At the GGA-PBEsol level, Hf4CN3 (Cmmm, No. 65) shows a density of states N(E) averaged over approximately E_F ± 0.4 eV of 0.250 states/eV per atom.

At the DFT-LDA level, alpha-stannous selenide shows an effective mass of electrons of 0.14 m0.

According to GGA-PBEsol, a neutral Ti vacancy defect (Vac_Ti) (site 2 of 2) in ordered Hf0.25Ti0.75O2 (C222, No. 21) (36-atom cell, from the pure elements) (remark: doubtful) has a ΔE_f of 15.7 eV.

According to GGA-PBE, the (10-11) CaZn2Sb2 surface (P-3m1, No. 164) (3.5 Å film) has a ⟨d_NN⟩ of 2.787 angstrom, a film thickness (nucleus to nucleus) of 0.952 angstrom and a minimum nearest-neighbour distance of 2.681 angstrom.

At the DFT-LDA level, the (010) ordered TiSi0.5Ge0.5 surface (C2/m, No. 12) (7.3 Å film) shows a density of states N(E) averaged over approximately E_F ± 0.2 eV of 0.821 states/eV per atom.

At the PET-OMat-S (machine-learned potential) level, the (110) CsCl-type LiPd surface (Pm-3m, No. 221) (8.3 Å film) shows a surface energy of 1.0 J m⁻².

At the GGA-PBEsol level, the (001) surface of HfSnSe4 (I41/a) (10.3 Å film) shows a density of states N(E) averaged over approximately E_F ± 0.2 eV of 0.262 states/eV per atom.

According to r2SCAN+rVV10, Nb substituting for Ti in TiAl (C2/m) (1 in 18) has a density of states N(E) averaged over approximately E_F ± 0.4 eV of 0.618 states/eV per atom.

At the HSE03 level, an atomically thin sheet of BiSbSe2Te (R3m, No. 160) (1 layer) shows a calculated direct band gap of 1.628 eV. Experimentally, bulk BiSbSe2Te (tetradymite solid solution, R-3m) has a band gap of 0.3 eV (77 K, scanning tunneling spectroscopy).

According to rSCAN, a (10-10) slab of Nb2C (niobium hemicarbide) (about 8 Å thick) has a WF of 3.4 eV.

According to GGA-PBE, the (010) WTiO4 surface (Cmmm, No. 65) (13.7 Å film) (remark: doubtful: it includes the strain energy of another functional's geometry) has a surface energy of 0.7 J m⁻².

According to PET-OMat-S (machine-learned potential), ordered Sn0.25Si0.25Ge0.5 (Cm, No. 8) has a V/N of 26 Å3/atom.

At the GGA-PBEsol level, Si2CGe (Pmn21, No. 31) shows a length of lattice vector a of 3.379 angstrom, a b-axis lattice constant of 7.147 angstrom, a lattice constant c of 4.864 angstrom, a density of 3.981 g/cm³, a ⟨d_NN⟩ of 2.015 angstrom and a minimum nearest-neighbour distance of 1.907 angstrom.

According to GGA-PBEsol, a (0001) film of Au2Ag (about 14 Å thick ({111} on the underlying cubic axes), with Pd for the outermost Au) has a density of states N(E) averaged over approximately E_F ± 0.2 eV of 0.458 states/eV per atom.

At the PET-OMat-S+D3(BJ) (machine-learned potential) level, an atomically thin sheet of HfSSe (C2/m, No. 12) (2 layers) shows a cleaving energy of 0.4 J m⁻².

At the r²SCAN level, ordered MgGeCSe0.5S0.5 (Fmm2, No. 42) shows a density of 3.930 g/cm³, a ⟨d_NN⟩ of 2.124 angstrom, a length of lattice vector a of 6.742 angstrom, a b-axis lattice constant of 7.374 angstrom, a lattice constant c of 11.18 angstrom and an average distance from S to its 4 nearest neighbors of 2.452 angstrom.